Crystal; Symmetry; System; Theory; Remark; Maximum zone-center phonon frequency (no LO-TO splitting) [cm^-1]; experiment
CsBiS₂ (cesium bismuth sulfide); R3̄m; -; PET-OMat-S (machine-learned potential); without LO-TO splitting; 240; -
Mg2GeZn2O5; R3m; on the lattice of Mg2CdZn2O5; DFT-r2SCAN; without LO-TO splitting; 602; -
SiGe; Amm2; +3% shear, axes [100] and [001]; DFT-HSE06; without LO-TO splitting; 490; Si0.5Ge0.5 (diamond-type random alloy, Fd-3m): highest zone-centre phonon 490 cm⁻¹ (film, 300 K, Raman scattering)
YMnF₆ (yttrium manganese fluoride); Fm3̄m; -; DFT-r2SCAN; "doubtful: the run may have ended in a false, metastable or unconverged electronic or spin state; without LO-TO splitting"; 593; -
HfMoSn₂S₈ (hafnium molybdenum tin sulfide); C2/m; biaxially strained by +1.5% in the (010) plane; PET-OMat-S (machine-learned potential); without LO-TO splitting; 318; -
Cs₂Y₂S₃Te; P3m1; -; MACE-MPA-0 (machine-learned potential); without LO-TO splitting; 275; -
Na₂ZrAs₂ (sodium zirconium arsenide); P3̄m1; -; DFT-PBEsol; without LO-TO splitting; 217; -
Ag-Zr-Zn compound AgZrZn₂; P4/mmm; -; SOGGA; without LO-TO splitting; 204; -